chalcopyrite CuInS2 (I-42d)
functional: DFT (PBE)
volume per atom: 21.9 Å^3/atom
lab value: volume 21.22 Å³/atom (diffraction)

orthorhombic AgSbF2Br2 (No. 31)
functional: PET-MAD-S 1.6+D3(BJ) (machine-learned potential)
remark: doubtful: it relaxed to a cell whose proportions differ from the given one's by over 8%
volume per atom: 20.9 Å^3/atom

tetragonal Ga3SbS4 (No. 139), -4.5% (001) biaxial strain
functional: MACE-MPA-0 (machine-learned potential)
volume per atom: 19.7 Å^3/atom

trigonal ordered W0.5Mo0.5SSe (No. 156), -0.5% (0001) biaxial strain
functional: PET-OMat-S+D3(BJ) (machine-learned potential)
volume per atom: 18.5 Å^3/atom